First-principles data

1. SnGeSi2O8 (C2), biaxially strained by +1.2% in the (001) plane: DFT (PBEsol) effective mass of electrons 0.61 mₑ
2. Ga2AlPAs2 (P3m1): PET-OMat-S (machine-learned potential) (remark: without LO-TO splitting) ω_max(Γ) 414 1/cm
3. V2SnPbH2 (Pmm2): PET-OMat-S (machine-learned potential) B0 79 GPa
4. NiSi3P4 (I-42m): DFT-LDA V/N 17.1 Å³ per atom; vs experimental value: volume = 17.22 Å³/atom (diffraction)
5. Ni3In2Bi2 (C2/m), biaxially strained by +4.5% in the (100) plane, cell otherwise fixed: r2SCAN meta-GGA avg. NN distance rNN 2.676 Å, min. Bi–1NN distance 2.665 Å, longest Bi bond length in the first coordination shell 3.118 Å
6. WAg (Cmmm): r2SCAN meta-GGA V/N 16.6 Å³ per atom
7. ScInN2 (R-3m), biaxially strained by +2% in the (10-10) plane: WC calculated band gap 1.53 eV
8. SiSSe (P3m1): PBE+D3(BJ) V/N 19.3 Å³ per atom
9. Ti2SnMoS8 (C2/m), +3.6% shear strain between [010] and [100]: DFT (PBEsol) density of states N(E) averaged over approximately EF ± 0.4 eV 0.407 states/eV per atom, strain-induced change in total energy 2.970 meV/atom, σ_shear 1.284 GPa
10. Be3ZnO3Se (Pm): DFT (PBEsol) lattice parameter along the a axis 5.156 Å, length of lattice vector b 3.133 Å, unit-cell parameter c 5.395 Å, calculated density 4.196 g/cc, avg. NN distance rNN 1.731 Å, conventional unit-cell parameter β 94.91 degrees
11. HfMoCN (P-6): MACE-MPA-0 (machine-learned potential) C44 69.24 GPa, Voigt-Reuss-Hill Poisson ratio ν_VRH 0.386, polycrystalline P-wave velocity 5.523 km s⁻¹, aggregate shear-wave velocity VS 2.384 km s⁻¹, Debye temperature from elastic wave velocities 351.3 K
12. Fe2PBi (P-6m2), 7.5 GPa: CHGNet 0.3.0 (machine-learned potential) V/N 14.9 Å³ per atom
13. cubic Laves phase LaIr2: DFT (PBE) (remark: doubtful) density of states N(E) averaged over approximately EF ± 0.2 eV 0.553 states/eV per atom
14. NbMoS2Se2 (P-6m2), +3% biaxial strain in the (0001) plane, other dimensions held: GFN1-xTB (tight binding) (remark: doubtful: it relaxed to a cell whose proportions differ from the given one's by over 8%) density of states N(E) averaged over approximately EF ± 0.2 eV 0.870 states/eV per atom, strain-induced change in total energy 14.96 meV/atom, mean in-plane stress (negative in compression) 4.186 GPa
15. In4O3 (P21/m): PBE+D3(BJ) lattice parameter along the a axis 6.882 Å, length of lattice vector b 3.261 Å, unit-cell parameter c 11.13 Å, calculated density 6.991 g/cc, avg. NN distance rNN 2.265 Å, conventional unit-cell parameter β 105.2 degrees
16. InGaAlN3 (P3m1): r2SCAN meta-GGA (remark: doubtful: it includes the strain energy of another functional's geometry) enthalpy of formation -0.68 eV atom⁻¹
17. SnGe3Si2N8 (Imm2): PET-OMat-S (machine-learned potential) enthalpy of formation -0.27 eV atom⁻¹
18. zinc blende gallium nitride (F-43m), 6 GPa: DFT (PBE) mean clamped-ion dielectric constant 5.746; vs experimental value: GaN (zinc blende, F-43m) at ambient pressure: electronic permittivity = 5.35 (single crystal, 300 K)
19. PdCoSi4 (P4/mmm): PET-OMAD-S (machine-learned potential) V/N 14.0 Å³ per atom
20. CoZnOTe (P3m1): DFT (PBEsol) calculated band gap 0.00 eV
21. ScCu2AlO4 (P-3m1): MACE-MPA-0 (machine-learned potential) C44 25.58 GPa, Voigt-Reuss-Hill Poisson ratio ν_VRH 0.337, polycrystalline P-wave velocity 6.587 km s⁻¹, aggregate shear-wave velocity VS 3.263 km s⁻¹, Debye temperature from elastic wave velocities 479.6 K
22. L12 TaRh3: DFT (PBE) (remark: doubtful) density of states N(E) averaged over approximately EF ± 0.2 eV 0.559 states/eV per atom
23. Ti2CN (Pmm2), +0.8% strain applied along the [010] axis: GFN1-xTB (tight binding) V/N 10.3 Å³ per atom
24. MnTiO2Br2 (Pmm2), +1% uniaxial strain along [100]: DFT-LDA V/N 17.6 Å³ per atom
25. Pt3Ag5 (Pm): DFT (PBEsol) ⟨d⟩ from the Pt site to its 12 NNs 2.813 Å
26. PbHgSe2 (P-6m2): DFT-LDA (remark: doubtful: it includes the strain energy of another functional's geometry) enthalpy of formation -0.10 eV atom⁻¹
27. CoPd (R-3m), biaxially strained by +1.5% in the (10-10) plane: MACE-MPA-0 (machine-learned potential) strain-induced change in total energy 5.709 meV/atom, mean in-plane stress (negative in compression) 4.403 GPa
28. ZrSiGe2 (Pmm2): DFT (PBEsol) (remark: doubtful) density of states N(E) averaged over approximately EF ± 0.2 eV 0.348 states/eV per atom, avg. Fermi velocity vF 6.114 10⁵ m/s
29. Y3TiO6 (Cm): MACE-MPA-0 (machine-learned potential) lowest optical phonon frequency at Γ (imaginary shown as negative) 84.76 1/cm
30. gadolinium oxybromide (P4/nmm), biaxially strained by -1% in the (001) plane: PBE+D3(BJ) strain perpendicular to the (001) plane 2.189 %
31. Si2CO6 (C222): AM05 (remark: doubtful) reciprocal of the direction-averaged inverse hole effective mass 2.268 mₑ
32. M'-type lutetium tantalate: DFT (PBE) effective mass of electrons 1.93 mₑ